Computed values

When RbSmTe2 (space group R-3m) is calculated with GGA-PBEsol, the density is 5.49 g/cc. We ran r²SCAN on the (110) face of intermetallic WNiIr (space group Imm2, #44) (spin-paired calculation) and found that its work function Φ is 5.16 eV. We ran r²SCAN on the rubidium manganese vanadium oxide Rb2MnVO4 (space group I-4, #82) and found that its max. atomic moment is 3.85 Bohr magnetons, its volume magnetization μ0M is 0.34 T and its energy change from FM to the most stable non-FM ordering is -24.4 meV per magnetic atom. When the rubidium barium iodide RbBaI3 (space group Pnma, #62) is calculated with r²SCAN, the E_form is -1.95 eV atom⁻¹. We ran GGA-PBE on the nickel tantalum oxide Ni2Ta4O11 (space group P1, #1) and found that its magnetic moment per atom is 0.12 μB per atom. When Mn2VCl6 (space group R-3) is calculated with GGA-PBE, the computed min. direct gap is 1.23 eV. When SiAs2S5 (space group C2) is calculated with HSE, the computed min. direct gap is 3.48 eV. We ran r²SCAN+rVV10 on the sodium copper manganese oxide NaCuMn2O6 (space group Cmcm, #63) and found that its E_form is -1.68 eV atom⁻¹. When intermetallic Cs5Au2Bi (space group C2/m, #12) is calculated with GGA-PBE, the E_form is -0.32 eV atom⁻¹. When the thallium tungsten chloride TlW2Cl7 (space group P4_2/mmc, #131) is calculated with r²SCAN+U+rVV10, the density is 5.63 g/cc and the E_hull (compound itself excluded from the hull) is 75 meV/atom. When TlNbO3 (space group Fd-3m) is calculated with r²SCAN+rVV10, the mean atomic volume is 15.0 Å³ per atom. When O1 S8 (space group P-1, #2) is calculated with r²SCAN+D4, the mean atomic volume is 24.8 Å³ per atom. When O1 S8 (Pca21) is measured, the volume is 23.66 Å³/atom (diffraction). When the lithium iron fluoride LiFeF3 (space group Cmc2_1, #36) is calculated with r²SCAN, the density is 3.60 g/cc, the E_hull (compound itself excluded from the hull) is 39 meV/atom and the energy of cohesion is 4.44 eV atom⁻¹. We ran r²SCAN+D3 on KAgLa2S4 (space group Cmcm) and found that its magnetic moment per atom is 0.00 μB per atom. We ran r²SCAN+rVV10 on the potassium indium selenide KInSe2 (space group I4/mcm, #140) and found that its magnetic moment per atom is 0.00 μB per atom. We ran r²SCAN on hP12-WB2 and found that its E_form is -0.33 eV atom⁻¹. We ran the learned potential PET-MAD (on structures that it relaxed and DFT didn't) on Li4CuCl5 (space group P2/m) (ion: Cu, by: vacancy) and found that its copper vacancy migration energy Em (machine-learning interatomic potential) is 0.08 eV. When Ag3ZrF10 (space group P-3m1) is calculated with r²SCAN, the magnetic moment per atom is 0.00 μB per atom. We ran r²SCAN on intermetallic ThPdPt2 (space group Cmcm, #63) and found that its computed energy band gap is 0.00 eV. When the calcium yttrium telluride CaY2Te4 (space group R-3m, #166) is calculated with HSE, the computed energy band gap is 1.70 eV. When brownmillerite Sr2MnGaO5 is calculated with r²SCAN, the density is 5.27 g/cc, the E_hull (compound itself excluded from the hull) is -2 meV/atom and the energy of cohesion is 5.27 eV atom⁻¹. When the barium protactinium oxide BaPa2O6 (space group Immm, #71) is calculated with DD-r²SCANH with spin-orbit coupling, the computed energy band gap is 4.50 eV. When the potassium silver fluoride KAgF3 (space group Fd-3m, #227) is calculated with r²SCAN, the density is 3.85 g/cc, the energy of cohesion is 3.18 eV atom⁻¹ and the DOS at the Fermi level is 0.326 per eV per atom. When KY2SbTe2 (space group P-3m1) is calculated with r²SCAN, the magnetic moment per atom is 0.00 μB per atom.